Calculated properties

r2SCAN meta-GGA run on CdSnSiGeO7 (space group P1, no. 1), +2.4% uniaxial strain along [010] finished: calculated minimum vertical band gap = 3.156 eV
HSE06 hybrid DFT run on Sr3HfZr2O9 (space group P4/mmm), on the lattice of Sr3HfTi2O9 finished: calculated minimum vertical band gap = 5.372 eV
DFT (PBEsol) run on Bi2GaInS6 (space group P-6m2, no. 187), -3% uniaxial strain along [0001] (remark: doubtful: the gap is so narrow that the bands may be crossed or inverted) finished: calculated minimum vertical band gap = 0.556 eV
DFT-LDA run on rutile-type ZrO2 (space group P42/mnm, no. 136), +2.4% biaxial strain in the (001) plane finished: calculated minimum vertical band gap = 3.484 eV [experimental value: unstrained ZrO2 (monoclinic, P21/c): smallest direct gap 5.3 eV (electron energy loss spectroscopy)]
PBE0@PBE run on Hf2GeSiO8 (space group Cmm2, no. 35) finished: calculated minimum vertical band gap = 5.435 eV
HSE06@PBE run on HfO2 (space group P42/nmc), -0.5% uniaxial strain along [001] finished: calculated minimum vertical band gap = 6.547 eV [experimental value: unstrained HfO2 (monoclinic, P21/c): smallest direct gap 5.61 eV (powder, 300 K, diffuse reflectance)]
GW (G0W0@PBE) run on AlBN2 (space group P-4m2), +3.6% shear strain between [100] and [001] finished: calculated minimum vertical band gap = 4.486 eV
HSE06@PBE run on ZrS3 (space group P21/m), -2% biaxial strain in the (001) plane finished: calculated minimum vertical band gap = 1.980 eV [experimental value: unstrained ZrS3 (ZrSe3 type, P21/m): smallest direct gap 2.57 eV (single crystal, E perpendicular to b, optical absorption)]